Computed values

Calculations on h-Al2Ti (+0.75% uniaxial deformation along [001]) with GGA-PBE yield an average volume per atom of 16.0 Å3/atom. When unstrained Al2Ti (Cmmm) is measured, the volume is 16.09 Å³/atom (diffraction). Calculations on InGaMgO4 (space group R3m) with GGA-PBE yield an average volume per atom of 12.3 Å3/atom. Calculations on ordered Sn1.5Ge1.5N4 (space group Pm) (under biaxial strain of +1.5% in the (100) plane) with SevenNet-l3i5+D3(BJ) (machine-learned potential) yield an average volume per atom of 14.8 Å3/atom. With GGA-PBEsol, we obtain for AuInSb2 (space group P-4m2) an average volume per atom of 31.5 Å3/atom. Calculations on zincblende magnesium selenide (space group F-43m) with GGA-PBE yield an average volume per atom of 27.0 Å3/atom. With optB86b-vdW, we obtain for L12 FePt3 (space group Pm-3m) (remark: not the ground state) an average volume per atom of 14.7 Å3/atom. In experiments on FePt3 (Pm-3m), the volume is 14.42 Å³/atom (diffraction). Calculations on columbium (Nb) (space group Fm-3m) with GFN1-xTB (tight binding) yield an average volume per atom of 19.1 Å3/atom. Experimentally, Nb (Im-3m) has a volume of 18.07 Å³/atom (diffraction). With WC, we obtain for calcite-type zinc(II) carbonate an average volume per atom of 9.3 Å3/atom. In experiments on ZnCO3 (R-3c), the volume is 9.39 Å³/atom (diffraction). Calculations on Cu2AgGe (space group Pm) (-1.5% uniaxial deformation along [010]) with GGA-PBE yield an average volume per atom of 14.7 Å3/atom. With DFT-LDA, we obtain for Bi3Te2Se (space group P3m1) an average volume per atom of 31.4 Å3/atom. Calculations on LiNbO3-type manganese metastannate (under biaxial strain of -3% in the (0001) plane) with PET-OMat-S (machine-learned potential) yield an average volume per atom of 11.9 Å3/atom. As measured, unstrained MnSnO3 (R-3) has a volume of 12.02 Å³/atom (diffraction). With GGA-PBEsol, we obtain for GaPd5As (space group P4/mmm) (-1% uniaxial deformation along [110]) an average volume per atom of 15.0 Å3/atom.